Computed values

Crystal & Symmetry & Case & Functional & Remark & ω_max(Γ) [cm-1] & experiment \\
\hline
In4Ga3AlN8 & P3m1 & - & MACE-MPA-0 (machine-learned potential) & without LO-TO splitting & 692 & - \\
HfTiSi2O8 & I-4m2 & on the lattice of HfZrSi2O8 & PBE & without LO-TO splitting & 955 & - \\
CsGeBr2I & Amm2 & - & PBEsol & without LO-TO splitting & 128 & - \\
VC (vanadium(IV) carbide) & Fm-3m & at the lattice parameters of NbC & PBEsol & without LO-TO splitting & 309 & - \\
Al4AsP3 & P-43m & - & GFN1-xTB (tight binding) & without LO-TO splitting & 380 & - \\
Rb2SnCl6 (rubidium hexachlorostannate(IV)) & Fm-3m & external pressure of 1 GPa & CHGNet 0.3.0 (machine-learned potential) & without LO-TO splitting & 303 & Rb2SnCl6 (Fm-3m): highest zone-centre phonon 318 cm⁻¹ (at room temperature, by Raman spectroscopy, on small crystals) \\
zinc-blende HgSe & F-43m & -1.2% biaxial strain in the (111) plane & PBEsol+D3(BJ)-ATM & without LO-TO splitting & 139 & unstrained HgSe (F-43m): highest zone-centre phonon 132 cm⁻¹ (far-infrared reflectivity) \\
Pd3Cd3Sb2 & Pm & - & PET-OMat-S (machine-learned potential) & without LO-TO splitting & 173 & - \\
MnSe (manganese monoselenide) & Fm-3m & - & r2SCAN & not the ground state; without LO-TO splitting & 132 & - \\
SiSn & P63mc & +1% [1-100] uniaxial strain & PBE & without LO-TO splitting & 334 & - \\
α-Ti & P63/mmc & +1.5% uniaxial strain along [1-100] & PET-OMAD-S (machine-learned potential) & without LO-TO splitting & 225 & - \\
theta-CuGa2 & - & +3% (001) biaxial strain & PET-OMat-S (machine-learned potential) & without LO-TO splitting & 222 & - \\
L12 Ni3Fe & - & external pressure of 5 GPa & EAM (force field) & without LO-TO splitting & 468 & - \\
Na2MnN2 & P-3m1 & - & PBEsol & without LO-TO splitting & 581 & - \\
RuPt2Ni2Si4 & P3m1 & - & MACE-MPA-0 (machine-learned potential) & without LO-TO splitting & 377 & - \\
ZrS2 (zirconium disulphide) & - & atomically thin sheet, isotropic in-plane strain of +2% & MACE-MPA-0 (machine-learned potential) & without LO-TO splitting & 299 & - \\
Nb2RuPt & P4/mmm & - & MACE-MPA-0 (machine-learned potential) & without LO-TO splitting & 182 & - \\
SnSiO4 & Cmmm & at the lattice parameters of GeSiO4 & PBEsol & without LO-TO splitting & 1019 & - \\
Hf2Zr3C5 & R-3m & - & MACE-MPA-0 (machine-learned potential) & without LO-TO splitting & 663 & - \\
SnV3Ge4 & P-43m & - & MACE-MPA-0 (machine-learned potential) & without LO-TO splitting & 258 & - \\
ZrRu3C & Pm-3m & external pressure of 6 GPa & PBE & without LO-TO splitting & 559 & - \\
pyrochlore yttrium hafnate & - & external pressure of 16 GPa & SevenNet-0 (machine-learned potential) & without LO-TO splitting & 844 & - \\
CsO & Immm & at 4 GPa & PET-MAD-S 1.6 (machine-learned potential) & without LO-TO splitting & 863 & CsO (Immm) at ambient pressure: highest zone-centre phonon 742.5 cm⁻¹ (powder, Raman) \\
WO3 & Pm-3m & - & BLYP+U & without LO-TO splitting & 544 & - \\
SnSi11 & P-4m2 & +2% (001) biaxial strain & PBEsol & without LO-TO splitting & 474 & - \\
InGaSb2 & P3m1 & -1% [11-20] uniaxial strain & PBEsol & without LO-TO splitting & 206 & - \\
double perovskite Ba2ScNbO6 & Fm-3m & -0.8% biaxial strain in the (001) plane & PBEsol & without LO-TO splitting & 807 & - \\
Ba2ZrTiO6 & Fm-3m & -2% (001) biaxial strain & PET-OMat-S (machine-learned potential) & without LO-TO splitting & 784 & - \\
Co2FeCd & P4/mmm & - & MACE-MPA-0 (machine-learned potential) & without LO-TO splitting & 218 & - \\
WSeTe & - & atomically thin sheet, isotropic in-plane strain of +2% & Stillinger-Weber (force field) & without LO-TO splitting & 344 & - \\
TiSiO4 (titanium orthosilicate) & Cmmm & -0.5% (001) biaxial strain & rigid-ion Morse (force field) & without LO-TO splitting & 962 & - \\
In2SeS & P-6m2 & - & SevenNet-0+D3(BJ) (machine-learned potential) & without LO-TO splitting & 284 & - \\